First-principles data

trigonal CsTa₃O₆(SeO₃)₂ in P3̄m1, #164 by r2SCAN meta-GGA → net moment 0.00 μB per atom
orthorhombic CsCuSe in Cmcm, #63 by r2SCAN meta-GGA → density 4.39 g/cm³, energy above competing phases 65 meV/atom
tetragonal RbAlF₄ in I4/mcm, #140 by r2SCAN meta-GGA → volume 13.7 Å³ per atom [experiment: RbAlF4 (P4/mbm): volume 13.75 Å³/atom (diffraction)]
tetragonal Gd₂Os₂O₁₁ in I4/mmm, #139 by r2SCAN meta-GGA → volume 14.8 Å³ per atom
monoclinic LiFe₄CrO₈ in C2/m, #12, element: Cr by PBEsol+U+V (U and V by linear response) → band gap by PBEsol+U+V 2.46 eV
triclinic Mg₅O₃(TeO₃)₂ in P1, #1 by r2SCAN+rVV10 → energy of formation -2.24 eV per atom
monoclinic TaMoO₄ in P2₁/c, #14 by r2SCAN+U → density 7.84 g/cm³
monoclinic Rb₂TlAuS₂ in C2, #5 by r2SCAN+rVV10 → energy of formation -0.82 eV per atom
WRe2 in P6/mmm by GGA-PBE → volume 15.6 Å³ per atom
orthorhombic CuP₂O₆ in Pbam, #55 by r2SCAN meta-GGA → density 2.90 g/cm³, energy above competing phases 38 meV/atom, cohesive energy 5.01 eV/atom
triclinic Al₃CrO₆ in P1̄, #2 by r2SCAN+U → shear modulus 151 GPa, Young's modulus 378 GPa
rhombohedral Ba₂PI in R3̄m, #166 by GGA-PBE → volume 41.0 Å³ per atom
hexagonal CsVCl₃ in P6₃/mmc, #194 by r2SCAN+rVV10 → density 3.64 g/cm³, cohesive energy 4.03 eV/atom
tetragonal CaHgF₄ in P4/mmm, #123 by r2SCAN meta-GGA → bulk modulus 97 GPa
orthorhombic LaTaO₃(TeO₃) in Cmc2₁, #36, no spin by GGA-PBE → volume 14.1 Å³ per atom
monoclinic Pa₄U in C2/m, #12 by r2SCAN meta-GGA → density 16.12 g/cm³, energy above competing phases 60 meV/atom, cohesive energy 6.13 eV/atom, states at Fermi level 2.06 per eV per atom
tetragonal YMnAl in P4/nmm, #129 by r2SCAN meta-GGA → theoretical band gap 0.00 eV
tetragonal Tl₄GeTe₃ in I4/mcm, #140, no spin by r2SCAN meta-GGA → density 8.42 g/cm³, cohesive energy 2.60 eV/atom, states at Fermi level 0.01 per eV per atom
orthorhombic GdPt₂Si in Pnma, #62 by r2SCAN meta-GGA → volume 17.7 Å³ per atom
tetragonal K₂MnPdF₆ in P4/m, #83 by r2SCAN+U → largest atomic moment 4.12 μB, magnetisation 0.00 T, lead of parallel spins over the best other order -194 meV per magnetic atom
monoclinic OsPTe in P2₁/c, #14, no spin by GGA-PBE → density 10.10 g/cm³, cohesive energy 5.12 eV/atom
Cs3Sc2Sb3 in C2/m by r2SCAN meta-GGA → net moment 0.00 μB per atom
cubic LiF in Fm3̄m, #225 by r2SCAN, at 300 K with vibrations → volume at 300 K with vibrations by r2SCAN 8.28 Å³ per atom [experiment: volume 8.17 Å³/atom (diffraction)]
tetragonal Li₃BAs₂Se₈ in P4̄, #81 by DD-r2SCANH with spin-orbit coupling → theoretical band gap 1.95 eV